Task: estimate the DFT-r2SCAN result for BaHgF₄ (space group R-3m, rhombohedral).
Answer: net magnetic moment 0.00 μB per atom

Task: estimate the self-consistent phonons (a learned potential corrected by r²SCAN+rVV10, on DFT's structure as the potential relaxed it when warm) result for AgBiSn₃Te₅ (space group R3m, rhombohedral) (temperature: 600).
Answer: lowest static frequency in the superlattice at 600 K by SCPH in a potential corrected to r2SCAN 10 cm⁻¹, static frequency of the softest mode that doubles the cell at 600 K by SCPH in a potential corrected to r2SCAN 10 cm⁻¹, static frequency of the lowest optical mode at Γ at 600 K by SCPH in a potential corrected to r2SCAN 28 cm⁻¹, static frequency of the lowest optical mode at Γ, if it's polar, at 600 K by SCPH in a potential corrected to r2SCAN 28 cm⁻¹, anharmonicity σ at 600 K by SCPH in a potential corrected to r2SCAN+rVV10 0.49 and vibrational free energy at 600 K by SCPH in a potential corrected to r2SCAN -268.3 meV per atom

Q: What does DFT-r2SCAN give for NaHg (space group I213)?
A: The formation energy is -0.25 eV per atom.
When NaHg (Cmcm) is measured, the formation enthalpy is -46.02 kJ/mol (291 K, thermochemical data quoted from Bichowsky and Rossini).

Task: estimate the r²SCAN+rVV10 result for AgI₂ (space group P2₁/c, monoclinic).
Answer: calculated Kane energy of the transition across the least direct gap 0.01 eV